DFT results

r²SCAN, from the Fermi surface gives Zr₂IrAl₃ (P6₃/mmc) an average plasma frequency of 3.10 eV.

r²SCAN, from the Fermi surface predicts that CsCl-type NiAl has an average plasma frequency of 7.35 eV.

r²SCAN, from the Fermi surface predicts that CoAl (P2₁3) has an average plasma frequency of 1.91 eV.

r²SCAN, from the Fermi surface predicts that Hf₂OsAl₃ (P6₃/mmc) has an average plasma frequency of 3.03 eV.

r²SCAN, from the Fermi surface predicts that Lu₃ScAl₈ (R3m) has an average plasma frequency of 4.09 eV.

r²SCAN, from the Fermi surface predicts that ScTaAl₂ (I4/mmm) has an average plasma frequency of 4.03 eV.

r²SCAN, from the Fermi surface predicts that ZrCo₂Si₂ (Pbcm) has an average plasma frequency of 2.69 eV.

r²SCAN, from the Fermi surface predicts that BaAl₄ (Cmcm) has an average plasma frequency of 2.46 eV.

r²SCAN+rVV10, from the Fermi surface gives Tb₅Ag₂Sb (I4/mcm) an average plasma frequency of 2.24 eV.

r²SCAN, from the Fermi surface predicts that CsCl-type LuRh has an average plasma frequency of 4.98 eV.

r²SCAN, from the Fermi surface predicts that Fe3Al13 (R3c) has an average plasma frequency of 1.94 eV.

r²SCAN, from the Fermi surface gives MnFeCo2 (P4/mmm) an average plasma frequency of 4.48 eV.

r²SCAN, from the Fermi surface gives Y₂Ni₄Al₃ (Cmce) an average plasma frequency of 3.27 eV.

r²SCAN, from the Fermi surface gives Mn₂Co (I4/mmm) an average plasma frequency of 1.17 eV.

r²SCAN, from the Fermi surface gives LaAl₂ (P6/mmm) an average plasma frequency of 3.76 eV.

r²SCAN, from the Fermi surface gives ThIr2 (Fd-3m) an average plasma frequency of 4.17 eV.

When NiSi (Pnma) is measured, the plasma energy is 3.8 eV (Drude fit to optical constants). r²SCAN, from the Fermi surface gives MnP-type NiSi an average plasma frequency of 5.43 eV.

r²SCAN, from the Fermi surface predicts that ordered Ta₁.₂₅Nb₀.₇₅C (P3m1) has an average plasma frequency of 3.40 eV.

r²SCAN, from the Fermi surface predicts that B33 ZrNi has an average plasma frequency of 3.69 eV.

r²SCAN, from the Fermi surface predicts that Heusler Cu₂HfAl (Fm3̄m) has an average plasma frequency of 5.90 eV.

r²SCAN, from the Fermi surface gives CaCo2Si2 (P4/nmm) an average plasma frequency of 3.78 eV.

r²SCAN, from the Fermi surface gives ZrMnNi4 (F-43m) an average plasma frequency of 3.25 eV.

r²SCAN, from the Fermi surface gives IrBe (Pm3̄m) an average plasma frequency of 10.07 eV.

r²SCAN, from the Fermi surface gives BaCo₂Si₂ (I4/mmm) an average plasma frequency of 3.02 eV.